Simulation summary

revPBE predicts that B1 TiC has a volume of 10.3 Å³/atom. In experiments on it, the volume is 10.13 Å³/atom (diffraction).
PBEsol gives Cr2SbTe (space group P-6m2, No. 187) (-2.4% (0001) biaxial strain) a volume of 19.7 Å³/atom.
GFN1-xTB (tight binding) gives C5Si7 (space group Cm) a volume of 13.1 Å³/atom.
PBE+D3(BJ) gives the tantalum tungsten sulfide TaWS4 (space group P-6m2, No. 187) a volume of 18.1 Å³/atom.
MS2 gives NiAs-type NbS (+2% (0001) biaxial strain) a volume of 15.8 Å³/atom. In the lab, unstrained NbS (P63/mmc) shows a volume of 15.42 Å³/atom (diffraction).
r2SCAN+rVV10 predicts that marcasite RuP2 has a volume of 14.5 Å³/atom. As measured, RuP2 (Pnnm) has a volume of 14.42 Å³/atom (diffraction).
LDA gives the lanthanum nickel germanide LaNi2Ge2 (space group I4/mmm, No. 139) (P = 8 GPa) a volume of 15.5 Å³/atom.
LDA predicts that Pd3Bi2AlBr2 (space group I-4m2) has a volume of 22.0 Å³/atom.
PET-OMAD-S (machine-learned potential) gives the Ru-Cu-Al compound Ru2CuAl6 (space group C2/m, No. 12) a volume of 13.8 Å³/atom.
rev-vdW-DF2 gives the tin oxide Sn6O (space group P-31c, No. 163) a volume of 24.0 Å³/atom.
optB88-vdW gives AgInClBr (space group Amm2, No. 38) a volume of 27.6 Å³/atom.
PBE gives Sr2PbTiO6 (space group I4/m) a volume of 13.8 Å³/atom.
PET-MAD-S 1.6 (machine-learned potential) predicts that η2-AlCu (-1.2% (100) biaxial strain) has a volume of 13.5 Å³/atom. Experiment gives unstrained AlCu (C2/m) a volume of 14.03 Å³/atom (diffraction).
PET-MAD-S 1.6 (machine-learned potential) predicts that the hafnium zirconium niobium nitride HfZrNbN3 (space group Imm2, No. 44) (-1% uniaxial strain parallel to [100]) has a volume of 11.5 Å³/atom.
PBE predicts that HfGeSi4N8 (space group I-4) (-1.5% biaxial strain in the (001) plane) has a volume of 10.8 Å³/atom.
r²SCAN predicts that B2 VRu (space group Pm-3m) has a volume of 13.3 Å³/atom. Experimentally, it has a volume of 13.37 Å³/atom (diffraction).
PBEsol gives CSi7 (space group R3, No. 146) (-0.8% (0001) biaxial strain) a volume of 15.4 Å³/atom.
r²SCAN gives the magnesium manganese selenide MgMnSe2 (space group P-4m2, No. 115) (P = 0.5 GPa) a volume of 25.4 Å³/atom.
MACE-MPA-0 (machine-learned potential) predicts that Si3N2O3 (space group Cmc21) has a volume of 9.4 Å³/atom.
PET-OMat-S+D3(BJ) (machine-learned potential) gives tetragonal ZrO2 (P = 5 GPa) a volume of 11.0 Å³/atom. Experiment gives ZrO2 (P42/nmc) at ambient pressure a volume of 11.16 Å³/atom (diffraction).
SevenNet-l3i5 (machine-learned potential) gives ZrMoSi4 (space group P2) (+1.6% uniaxial strain along [001]) a volume of 15.1 Å³/atom.
PBEsol gives In2AsSb (space group P-4m2, No. 115) a volume of 24.6 Å³/atom.
PBE predicts that GaSc2H9 (space group P-3m1) has a volume of 13.2 Å³/atom.
PBE+U gives MnI2O7 (space group Cmcm, No. 63) a volume of 14.6 Å³/atom.
PET-MAD-S 1.6 (machine-learned potential) gives W2ReO9 (space group P-3m1) a volume of 13.5 Å³/atom.
vdW-DF-C09 gives GaAl2B3N6 (space group Cm) a volume of 9.0 Å³/atom.
PBEsol gives Nb2O5 (space group P2/m) a volume of 13.7 Å³/atom. Measurements on Nb2O5 (C2/c) find a volume of 11.91 Å³/atom (diffraction).
SCAN predicts that rhombohedral GeSe (space group R3m, No. 160) has a volume of 22.8 Å³/atom. Experimentally, GeSe (Pnma) has a volume of 22.91 Å³/atom (diffraction).
SevenNet-l3i5 (machine-learned potential) gives the sodium copper oxide NaCuO2 (space group Cmcm, No. 63) a volume of 13.8 Å³/atom. Experiment gives NaCuO2 (C2/m) a volume of 11.44 Å³/atom (diffraction).
PBEsol gives the calcium strontium hafnium oxide CaSrHf2O6 (space group P4/mmm, No. 123) a volume of 13.8 Å³/atom.
PBE+D3(BJ) predicts that RbPbI2Br (space group Pmmm, No. 47) has a volume of 42.2 Å³/atom.
GFN1-xTB (tight binding) predicts that hcp Ag (space group P63/mmc, No. 194) (hcp (A3) input geometry) has a volume of 18.9 Å³/atom. Measurements on Ag (P63/mmc) find a volume of 17.81 Å³/atom (diffraction).